Within HSE06, Co2C (space group Pnnm) (+2.4% uniaxial strain along [100]) is found to have a V/N of 8.7 A^3/atom. Experiment gives unstrained Co2C (Pnnm) a volume of 9.38 Å³/atom (diffraction).
ordered BaGa0.5Al3.5 (space group P-4m2, no. 115) was studied in PBEsol, where its V/N equals 22.8 A^3/atom.
Al4Ga4Se7Te (space group P3m1, no. 156) was studied in rVV10, where its V/N equals 26.4 A^3/atom.
CdSe (space group Fm-3m, no. 225) (-2.4% biaxial strain parallel to (110)) was studied in vdW-DF-cx, where its V/N equals 22.2 A^3/atom. Experimentally, unstrained CdSe (P63mc) has a volume of 28.05 Å³/atom (diffraction).
Within PET-OMat-S (machine-learned potential), NbZn3Pt4 (space group I4/mmm) is found to have a V/N of 15.3 A^3/atom.
Ag3Pt5 (space group R-3m, no. 166) was studied in r2SCAN, where its V/N equals 15.8 A^3/atom.
Sc8Zr2ZnHg (space group I4/mmm) (+2% uniaxial strain along [110]) was studied in HSE12s, where its V/N equals 23.8 A^3/atom.
SiTi2 (space group P-62m, no. 189) was studied in MS1, where its V/N equals 15.8 A^3/atom.